Computed values

When Nb5Ta3P8 (P3m1, No. 156) is calculated with DFT-PBEsol, the volume is 15.5 Å³/atom.
When MoVTiN3 (P3m1, No. 156) (under 2 GPa pressure) is calculated with PET-OMat-S (machine-learned potential), the volume is 9.4 Å³/atom.
As measured, Mo (Im-3m) at ambient pressure has a volume of 15.57 Å³/atom (diffraction). We ran PET-OMat-S (machine-learned potential) on Mo (under 4.5 GPa pressure) and found that its volume is 15.5 Å³/atom.
In the lab, Ag (Fm-3m) shows a volume of 17.06 Å³/atom (diffraction). When Ag (Fm-3m) is calculated with revPBE, the volume is 18.4 Å³/atom.
When ReMoSe4 (P-6m2, No. 187) (under 4.5 GPa pressure) is calculated with rev-vdW-DF2, the volume is 18.7 Å³/atom.
We ran DFT-PBE on Hg2Cd4SSe5 (P3m1, No. 156) and found that its volume is 29.4 Å³/atom.
We ran revPBE on Au4NBr (P-43m, No. 215) and found that its volume is 24.8 Å³/atom.
When VTaS5 (Pm, No. 6) (under 3 GPa pressure) is calculated with DFT-PBE, the volume is 20.1 Å³/atom.